Calculated properties

When BeO (P63mc) is measured, the cohesive energy is 6.12 eV per atom (heats of formation). According to AFQMC on cohesion (with the RPA's size correction), beta-beryllia has a cohesive energy by AFQMC of 6.18 eV per atom and a share of the cohesive energy that comes from correlation of 24 %.
Experiment gives LiMnO2 (Pmmn) a formation enthalpy of -839.4 kJ/mol (powder, 300 K). According to r2SCAN meta-GGA, lithium manganese dioxide (LiMnO<sub>2</sub>) in #14 has a formation energy of -2.2 eV per atom.
At the r2SCAN meta-GGA level, Y3Pt2AuPb3 in I-4m2 (no spin) shows a theoretical band gap of 0.0 eV.
According to r2SCAN meta-GGA, KLuTa2O7 in I-4m2 has a theoretical band gap of 2.8 eV.
In experiments on RbInSe2 (C2/c), the volume is 32.77 Å³/atom (diffraction). At the r²SCAN+rVV10 level, rubidium indium selenide (RbInSe<sub>2</sub>) in #15 shows a volume of 33 Å³ per atom.
At the r²SCAN+U level, HgVF<sub>4</sub> in #12 shows a volume of 30 Å³ per atom.
According to r²SCAN+rVV10, 2H-lanthanum(II) bromide in #194 has a shear modulus of 11 GPa and a Young's modulus of 29 GPa.
According to r2SCAN meta-GGA, cesium hexafluoroaurate(V) (CsAuF<sub>6</sub>) in #216 has a shear modulus of 1 GPa and a Young's modulus of 4 GPa.
At the GGA-PBE level, GdScS3 in Pnma shows a density of 4.57 g/cm³, an energy above competing phases of -1 meV/atom and a cohesive energy of 5.42 eV/atom.
Experimentally, KIn2F7 (P21/m) has a volume of 14.44 Å³/atom (diffraction). According to r2SCAN meta-GGA, KIn<sub>2</sub>F<sub>7</sub> in #65 has a volume of 14 Å³ per atom.
At the r²SCAN+U level, LiV<sub>2</sub>F<sub>6</sub> in #146 shows a density of 3.51 g/cm³ and an energy above competing phases of 39 meV/atom.
At the DD-r²SCANH with spin-orbit coupling level, elpasolite Cs<sub>2</sub>NaYBr<sub>6</sub> shows an excess of the least direct gap over the band gap by DD-r2SCANH of 0.00 eV.
At the r2SCAN meta-GGA level, HgMnF<sub>4</sub> in #109 shows a density of 6.26 g/cm³, an energy above competing phases of 123 meV/atom and a cohesive energy of 3.43 eV/atom.
At the GGA-PBE level, antiperovskite Sr<sub>3</sub>SbN in #221 shows a volume of 28 Å³ per atom.
At the r2SCAN meta-GGA level, MoCrB<sub>4</sub> in #191 shows a density of 6.36 g/cm³, an energy above competing phases of 50 meV/atom, a cohesive energy of 6.00 eV/atom and a states at Fermi level of 0.28 per eV per atom.
At the HSEsol level, strontium selenogallate (SrGa<sub>2</sub>Se<sub>4</sub>) in #66 shows a volume of 26 Å³ per atom.
At the GGA-PBE level, LaVSe<sub>3</sub> in #63 shows a largest atomic moment of 1.34 μB, a magnetisation of 0.00 T, a size of the spin polarisation at Fermi level of 0.0 % and a lead of parallel spins over the best other order of -63 meV per magnetic atom.
At the r²SCAN+rVV10 level, BaAuF in #129 shows a magnetic moment of 0.0 μB per atom.
At the GGA-PBE level, MnSn<sub>2</sub>O<sub>6</sub> in #136 shows a magnetic moment of 0.3 μB per atom.
At the GGA-PBE level, LiBaAlSb<sub>2</sub> in #10 shows a volume of 30 Å³ per atom.
According to HSE06 hybrid DFT, AsTeO<sub>4</sub>F in #85 has a theoretical least direct gap of 5.06 eV.
According to r2SCAN meta-GGA, Cu<sub>4</sub>ThO<sub>8</sub> in #139 has a magnetic moment of 0.0 μB per atom.
According to GGA-PBE, Fe<sub>4</sub>Pt in #166 has a largest atomic moment of 2.76 μB, a magnetisation of 2.07 T, a size of the spin polarisation at Fermi level of 55 % and a lead of parallel spins over the best other order of 67 meV per magnetic atom.
At the r²SCAN0 level, CaSiF6 in R-3 shows a theoretical band gap of 11.5 eV.
According to r2SCAN meta-GGA, Mn<sub>3</sub>Ni<sub>3</sub>As<sub>2</sub> in #160 has a density of 7.13 g/cm³, an energy above competing phases of 80 meV/atom, a cohesive energy of 3.98 eV/atom and a states at Fermi level of 0.41 per eV per atom.
At the r2SCAN meta-GGA level, Ba<sub>5</sub>Fe<sub>11</sub>O<sub>20</sub>(BO<sub>3</sub>) in #1 shows a magnetic moment of 0.1 μB per atom.
At the r²SCAN+rVV10 level, LiTlBe<sub>2</sub>S<sub>4</sub> in #82 shows a volume of 18 Å³ per atom.
According to HSE06 hybrid DFT, HgVO<sub>3</sub> in #2 has a theoretical band gap of 2.7 eV.
At the r²SCAN+rVV10 level, TlAlSi2S6 in P1 shows a density of 3.56 g/cm³, an energy above competing phases of -27 meV/atom and a cohesive energy of 4.32 eV/atom.
According to r²SCAN+rVV10, MgAsBr2 in P-3m1 has a magnetic moment of 0.0 μB per atom.
At the r²SCAN+rVV10 level, LaCuBr<sub>4</sub> in #141 (no spin) shows a formation energy of -1.6 eV per atom.
According to r2SCAN meta-GGA, MnNiBe<sub>2</sub> in #225 has a density of 5.72 g/cm³, a cohesive energy of 4.17 eV/atom and a states at Fermi level of 0.34 per eV per atom.